Formula & Space group & System & Functional & ω_p,intra [eV] & measured \\
\hline
Ba13O12 & I4/m & - & r2SCAN, from the optical spectrum & 2.04 & - \\
Ba2SrC6F5 & P3m1 & - & r2SCAN, from the optical spectrum & 3.32 & - \\
Ca2YP2 & P-3m1 & - & r2SCAN, from the optical spectrum & 1.87 & - \\
PdPt2Al6 & P-3m1 & - & r2SCAN, from the optical spectrum & 7.56 & - \\
LiMg4Cd4 & P-3m1 & - & r2SCAN, from the optical spectrum & 6.72 & - \\
SrCaV2O6 & Pmn2_1 & wavelength: 633, thickness: 10 & r2SCAN, from the optical spectrum & 2.69 & - \\
Sr2LaZnTe2 & P-3m1 & wavelength: 633, thickness: 10 & r2SCAN, from the optical spectrum & 2.52 & - \\
Ca4ScN3 & R-3m & - & r2SCAN, from the optical spectrum & 2.67 & - \\
Mg2Au & P6_222 & - & r2SCAN, from the optical spectrum & 6.38 & - \\
Sr4TiNb3O12 & P4/mmm & - & r2SCAN, from the optical spectrum & 4.07 & - \\
CsNdCuTe3 & Cmcm & - & r2SCAN, from the optical spectrum & 1.79 & - \\
AgWO3 & Pm-3m & - & r2SCAN, from the optical spectrum & 5.10 & - \\
Nd14Bi6O15 & Immm & - & r2SCAN, from the optical spectrum & 2.70 & - \\
1T-TaSe2 & - & - & r2SCAN, from the optical spectrum & 4.61 & TaSe2 (P63/mmc): plasma energy 0.746 eV (along c, from the spectral weight below 2,000 cm⁻¹, by infrared reflectivity, on a single crystal) \\
Sc7O2N5 & P-1 & - & r2SCAN, from the optical spectrum & 4.75 & - \\
CaY7Bi2Se6 & Fm-3m & - & r2SCAN+rVV10, from the optical spectrum & 3.99 & - \\
Ta2WRe & Fm-3m & wavelength: 633, thickness: 10 & r2SCAN, from the optical spectrum & 6.96 & - \\
In4SbTe3 & Pm-3m & - & r2SCAN, from the optical spectrum & 6.12 & - \\
Sc21Zr6N26 & R-3m & - & r2SCAN, from the optical spectrum & 3.77 & - \\
Ti2Nb3W5Si8N22 & P-6m2 & - & r2SCAN, from the optical spectrum & 1.18 & - \\
Zr3Al3C5 & P6_3/mmc & - & r2SCAN+rVV10, from the optical spectrum & 3.47 & - \\
Ba2Pb5Te2 & P4/nmm & - & r2SCAN, from the optical spectrum & 3.60 & - \\
Mg4Ti7VO16 & R-3m & wavelength: 633, thickness: 10 & r2SCAN, from the optical spectrum & 0.99 & - \\
LiGa2Al & P4/mmm & - & r2SCAN, from the optical spectrum & 9.74 & - \\